Benchmark for Li2NbF6 (P-31m)

### Lattice constant a
| source | value | notes |
|---|---|---|
| r²SCAN | 4.913 Å | calculated |
| experiment | 4.963 Å | diffraction |

### Volume
| source | value | notes |
|---|---|---|
| PBE | 11.45 Å³/atom | calculated |
| PET-OMAD-S (machine-learned potential) | 10.77 Å³/atom | calculated |
| WC | 10.97 Å³/atom | calculated |
| r2SCAN+D3(BJ) | 10.53 Å³/atom | calculated |
| r²SCAN | 10.75 Å³/atom | calculated |
| SCAN+rVV10 | 10.36 Å³/atom | calculated |
| HSE06 | 10.93 Å³/atom | calculated |
| PET-MAD-S 1.6 (machine-learned potential) | 10.64 Å³/atom | calculated |
| PBEsol | 10.8 Å³/atom | calculated |
| SevenNet-0 (machine-learned potential) | 11.44 Å³/atom | calculated |
| experiment | 10.95 Å³/atom | diffraction |

### Lattice constant c
| source | value | notes |
|---|---|---|
| r²SCAN | 4.602 Å | calculated |
| experiment | 4.617 Å | Li2ZrF6 type, powder, X-ray diffraction |